DFT results

At the PET-OMat-S (machine-learned potential) level, Mg6Ba2Si2Ge (space group No. 46) shows a shear modulus (Hill average) of 29.76 GPa, a Young's modulus (Hill average) of 71.48 GPa, a highest zone-centre vibration of the computed cell of 303.1 cm⁻¹, an energy relative to the Amm2 order of 0.117 meV/atom, a Poisson's ratio (Hill average) of 0.201 and a longitudinal speed of sound in a polycrystal of 5.017 km/s.
According to MACE-MPA-0 (machine-learned potential), PdCo3Ni4Ge4 (space group P3m1) has a shear modulus (Hill average) of 26.53 GPa, a Young's modulus (Hill average) of 73.92 GPa, an elastic constant C11 of 250.3 GPa, an elastic constant C12 of 201.6 GPa, an elastic constant C13 of 107.6 GPa and an elastic constant C33 of 81.24 GPa.
At the PET-MAD-S 1.6 (machine-learned potential) level, PdGe (palladium monogermanide) (space group No. 63) shows a shear modulus (Hill average) of 38.36 GPa, a Young's modulus (Hill average) of 103.7 GPa, a Poisson's ratio (Hill average) of 0.352, a longitudinal speed of sound in a polycrystal of 4.377 km/s, a transverse speed of sound in a polycrystal of 2.092 km/s and an elastic Debye temperature of 272.6 K. As measured, PdGe (orthorhombic MnP-type, Pnma) has a Debye temperature of 299 K (ceramic, calorimetric, low-temperature specific heat fit below 6 K).
At the vdW-DF-cx level, CSe2 (carbon diselenide) (space group No. 136) shows a shear modulus (Hill average) of 1.85 GPa, a Young's modulus (Hill average) of 4.83 GPa, an elastic constant C11 of 4.87 GPa, an elastic constant C12 of 3.70 GPa and an elastic constant C13 of 3.70 GPa.